DFT results

We ran r2SCAN meta-GGA on a freestanding sheet of MgMnBr₄ and found that its magnetic moment per atom is 0.83 Bohr magnetons per atom.
When CoCu3Al4 (space group P3m1) is calculated with PET-OMat-S (machine-learned potential), the c44 is 33.86 GPa, the Poisson's ratio ν_H in the Hill approximation is 0.343, the v_L (polycrystal) is 5.410 km/s, the S-wave velocity of the polycrystalline material is 2.643 km/s and the Debye characteristic temperature from elastic data is 370.2 K.
We ran DFT-LDA on KAlMo₂O₈ (space group P3̄m1, No. 164) (-1.2% equibiaxial strain in (0001)) (remark: doubtful) and found that its electron effective mass is 3.32 m_0.
We ran PBE+D3(BJ) on Bi₂SSeTe (space group R3m, No. 160) (+0.5% equibiaxial strain in (0001)) and found that its mean atomic volume is 28.9 Å^3/atom.
We ran LAK on NaLa₂FeO₆ (space group R3̄, No. 148) (+2% equibiaxial strain in (112̄0)) and found that its maximum atom-resolved spin moment is 2.712 μB.
We ran PBEsol0 on Sb₄Se₃Te₃ (space group Pm, No. 6) and found that its computed bandgap energy is 1.29 eV. As measured, Sb2Se1.5Te1.5 (alloy) has an optical gap of 0.09 eV (optical properties).
When PTaO₄ (space group Cmmm, No. 65) (+2% [010] uniaxial strain) is calculated with PET-OMAD-S (machine-learned potential), the mean atomic volume is 9.7 Å^3/atom.
We ran B3LYP on Sr₂TiSnO₆ (space group P4/mmm, No. 123) and found that its computed direct band gap is 4.922 eV.
When AuLuCl4 (space group C2/m) is calculated with RPBE (remark: doubtful: it includes the strain energy of another functional's geometry), the heat of formation is -1.40 eV atom⁻¹.
We ran DFT (PBEsol) on α-Co (space group P6₃/mmc, No. 194) and found that its electronic density of states near the Fermi level (within about 0.2 eV) is 0.855 states/eV per atom, its spin polarization near E_F is -62.26 % and its maximum atom-resolved spin moment is 1.580 μB. In the lab, it shows an ordered moment of 1.71 μB (powder, for Co).
We ran PET-OMat-S (machine-learned potential) on TiMoIrAg (space group Pmm2, No. 25) (remark: without LO-TO splitting) and found that its ω_max(Γ) is 248 1/cm.
When fluorite-type Al₂Cu is calculated with EAM (force field), the energy relative to the I4/mcm phase is 233.2 meV atom⁻¹.
We ran MACE-MPA-0 (machine-learned potential) on NbNO5 (space group P4/nmm) and found that its heat of formation is -1.16 eV atom⁻¹.
When PbTiO3 (space group P4mm) is calculated with HSEsol, the computed bandgap energy is 2.85 eV.
We ran rigid-ion Morse (force field) on ZrGe2SiO8 (space group Cmmm) and found that its mean atomic volume is 10.0 Å^3/atom.
When W₂MoSi₆ (space group C222, No. 21) is calculated with DFT (PBEsol), the heat of formation is -0.44 eV atom⁻¹.
When CdI2-type FeBr₂ (space group P3̄m1, No. 164) is calculated with DFT-LDA, the electronic density of states near the Fermi level (within about 0.2 eV) is 1.030 states/eV per atom, the avg. Fermi velocity v_F is 1.078 10⁵ m/s, the spin polarization near E_F is -100 % and the maximum atom-resolved spin moment is 3.452 μB. In the lab, it shows an ordered moment of 4.4 μB (hexagonal, for Fe, neutron diffraction).
When MgZnSSe (space group P3m1) (+3% biaxial strain in the (0001) plane) is calculated with PET-OMAD-S (machine-learned potential), the mean atomic volume is 23.3 Å^3/atom.
When α-quartz SiO₂ (-2% equibiaxial strain in (0001)) is calculated with PBE+D3(BJ), the computed direct band gap is 6.229 eV. When unstrained SiO2 (P42/mnm) is measured, the optical gap is 8.75 eV (single crystal, 290 K, optical absorption threshold).
We ran DFT-LDA on Ni9Sn2Sb (space group I4/mmm) (remark: doubtful: the average over energy may be far from the value at the Fermi level itself, and can even change the other way) and found that its electronic density of states near the Fermi level (within about 0.4 eV) is 0.897 states/eV per atom.
We ran GW (G0W0 from PBE) on HfSiO₄ (space group Cmmm, No. 65) and found that its computed direct band gap is 3.738 eV.
We ran DFT (PBE) on TlSbTe2 (space group R-3m) and found that its c33 is 38.63 GPa, its c44 is 24.46 GPa, its Poisson's ratio ν_H in the Hill approximation is 0.245, its v_L (polycrystal) is 2.788 km/s, its S-wave velocity of the polycrystalline material is 1.620 km/s and its Debye characteristic temperature from elastic data is 164.0 K.
We ran r2SCAN meta-GGA on CoAgCu₂ (space group P6/mmm, No. 191) and found that its magnetic moment per atom is 0.50 Bohr magnetons per atom.
When Mn₂PtNi₅ (space group Cmmm, No. 65) (+2% [100] uniaxial strain) is calculated with DFT (PBE), the magnetic moment per atom is 1.15 Bohr magnetons per atom.
When wurtzite GaN (space group P6₃mc, No. 186) is calculated with GW (G0W0 from PBEsol), the computed direct band gap is 3.156 eV. Measurements on it find a band gap of 3.4 eV (wurtzite, at Γ).
When LiAu₂PbSn₂ (space group R3m, No. 160) is calculated with MACE-MPA-0 (machine-learned potential), the G_H is 13.22 GPa, the Hill-averaged Young's modulus is 36.30 GPa, the c11 is 67.01 GPa, the c12 is 36.91 GPa, the c13 is 40.11 GPa and the c33 is 61.10 GPa.
When Sc₄YN₅ (space group I4/mmm, No. 139) (-0.5% [001] uniaxial strain) is calculated with DFT (PBE), the electronic density of states near the Fermi level (within about 0.2 eV) is 0.022 states/eV per atom, the elastic strain energy is 0.318 meV atom⁻¹ and the σ_uniaxial (tensile > 0) is -1.710 GPa.
We ran DFT (PBEsol) on InFeO₃ (space group R3̄c, No. 167) (using the InAlO₃ cell parameters) and found that its magnetic moment per atom is 0.44 Bohr magnetons per atom.
When GeSi₃O₈ (space group P321, No. 150) is calculated with DFT (PBEsol), the heat of formation is -2.57 eV atom⁻¹.
When SnGe9 (space group Imm2) (+0.75% uniaxial strain along [100]) is calculated with CHGNet 0.3.0 (machine-learned potential), the mean atomic volume is 25.1 Å^3/atom.
When Bi-IV (space group Cmce, No. 64) (-1% equibiaxial strain in (001)) is calculated with PET-OMat-S (machine-learned potential), the mean atomic volume is 32.1 Å^3/atom. Experimentally, unstrained Bi (R-3m) has a volume of 34.99 Å³/atom (4 K, diffraction).
We ran DFT (PBEsol) on HfCoRuSi2 (space group Cmme) and found that its heat of formation is -0.77 eV atom⁻¹.